Calculations on Ba3LaN4 (space group I4/mmm, no. 139) with OFR2 (remark: doubtful: it includes the strain energy of another functional's geometry) yield an E_form of -0.57 eV atom⁻¹.
Calculations on Sb2Te5 (space group Fdd2, no. 43) (lattice fixed to that of As2Te5) with optPBE-vdW (remark: doubtful: it relaxed to a cell whose proportions differ from the given one's by over 8%) yield a calculated lowest direct bandgap of 0.788 eV.
With HSE06, we obtain for Y3Ru2In (space group P4/mmm, no. 123) an electronic density of states near the Fermi level (within about 0.4 eV) of 0.405 states/eV per atom.
With r2SCAN, we obtain for Pb3CdS4 (space group C2/m, no. 12) a calculated Eg of 1.18 eV.
With r2SCAN, we obtain for Ti2Co2Cu (space group Immm, no. 71) an E_form of -0.13 eV atom⁻¹.
Calculations on SrSiN2 (space group Cmce, no. 64) with r2SCAN yield a calculated Eg of 3.15 eV. In the lab, SrSiN2 (P21/c) shows an optical gap of 4.2 eV (roughly, at an unstated temperature).
Calculations on Mg2PAt (space group I-42d, no. 122) with PET-MAD-S 1.6+D3(BJ) (machine-learned potential) yield a shear modulus (VRH average) of 12.32 GPa, a polycrystalline Young's modulus (Hill) of 32.55 GPa, a C11 of 37.34 GPa, a C12 of 24.07 GPa, a C13 of 26.31 GPa and a C33 of 48.85 GPa.
With PBEsol, we obtain for LiAgPbSnS2Se2 (space group P1, no. 1) a hole eff. mass (directional harmonic avg.) of 0.634 m0, a shear modulus (VRH average) of 12.40 GPa, a polycrystalline Young's modulus (Hill) of 32.89 GPa, a frequency of the highest optical mode at Γ in the computed cell of 364.2 cm^-1, an enthalpy of mixing ΔH_mix from the C2 end members Li2PbSnS2Se2 and Ag2PbSnS2Se2 of 9.002 meV/atom and a polycrystalline Poisson's ratio ν (Hill average) of 0.326.
With r2SCAN, we obtain for Mg3N2 (space group R-3c, no. 167) (+1% uniaxial deformation along [0001]) a lattice parameter a of 5.369 Å, a c of 14.39 Å, a ρ of 2.799 g/cc, a mean nearest-neighbor separation of 2.090 Å, a minimum distance from Mg to its nearest neighbors of 2.090 Å and a longest center-to-vertex distance in the Mg coordination polyhedron of 2.200 Å. As measured, unstrained Mg3N2 (Ia-3) has a density of 2.71 g/cm³ (specific gravity).
Calculations on MgPb2SnSe4 (space group P2/m) with vdW-DF3-opt1 yield an E_form of -0.69 eV atom⁻¹.
Calculations on SrMgPtGe2 (space group I-4m2, no. 119) with PET-MAD-S 1.6 (machine-learned potential) yield a mean atomic volume of 20.5 Å³/atom.
Calculations on In3Te4 (space group R-3m, no. 166) (+1.5% uniaxial deformation along [1-100]) with r2SCAN+D3(BJ) yield a strain averaged over the two transverse directions of -0.492 %.
With r2SCAN, we obtain for Fr3Cs3H2F4 (space group C2/m, no. 12) an E_form of -1.95 eV atom⁻¹.
With r2SCAN+SOC, we obtain for NaCuHgSiS4 (space group I-4) an E_form of -0.70 eV atom⁻¹.
Calculations on Pb3Zn2S5 (space group C2/m, no. 12) with PBEsol yield a K0 of 34 GPa.
Calculations on Ba3In2O6 (space group I4/mmm, no. 139) (+2% biaxial strain parallel to (110)) with PBEsol yield a strain-induced change in total energy of 7.896 meV/atom and an average in-plane stress (σxx + σyy)/2 (tensile > 0) of 3.602 GPa.
Calculations on NaPdO6Br (space group P312) with r2SCAN yield an E_form of -0.29 eV atom⁻¹.
With PBEsol, we obtain for BeZn4Se5 (space group I-4, no. 82) an effective mass of electrons of 0.12 m0.
With PET-OMat-S (machine-learned potential), we obtain for YPt3P (space group P4mm) a C44 of 55.49 GPa, a polycrystalline Poisson's ratio ν (Hill average) of 0.335, a longitudinal wave speed cL in a polycrystal of 4.243 km/s, an aggregate shear-wave velocity VS of 2.115 km/s and a θD from the mean sound velocity of 271.1 K.
Calculations on rock salt ZnO with PET-OMAD-S (machine-learned potential) yield a shear modulus (VRH average) of 71.32 GPa, a polycrystalline Young's modulus (Hill) of 188.0 GPa, a C11 of 238.9 GPa, a C12 of 138.3 GPa, a C44 of 90.15 GPa and a polycrystalline Poisson's ratio ν (Hill average) of 0.318. In experiments on ZnO (P63mc), the Young's modulus is 127 GPa. In experiments on ZnO (hexagonal, P63mc), the shear modulus is 45 GPa (polycrystal, 293 K). In experiments on ZnO (wurtzite, P63mc), the Poisson's ratio is 0.356 (single crystal, average computed from measured stiffnesses).
With PBEsol, we obtain for FeAsF6 (space group R-3) (remark: not the ground state) a C44 of 36.85 GPa, a highest spin moment of any atom of 4.007 μB, a polycrystalline Poisson's ratio ν (Hill average) of 0.002, a longitudinal wave speed cL in a polycrystal of 3.705 km/s, an aggregate shear-wave velocity VS of 2.617 km/s and a θD from the mean sound velocity of 350.4 K.
Calculations on Cs2CaH2F2 (space group I4/mmm) (at 1 GPa) with BEEF-vdW (remark: without LO-TO splitting) yield a highest-frequency Γ mode without LO–TO splitting of 913 cm^-1.
Calculations on Fe5Al3 (space group Im-3m, no. 229) with OFR2 yield a calculated Eg of 0.00 eV.
Calculations on Cd3ZnS3Te (space group P3m1, no. 156) (-1.5% biaxial strain parallel to (0001)) with PET-OMat-S (machine-learned potential) yield a strain-induced change in total energy of 2.930 meV/atom and an average in-plane stress (σxx + σyy)/2 (tensile > 0) of -1.178 GPa.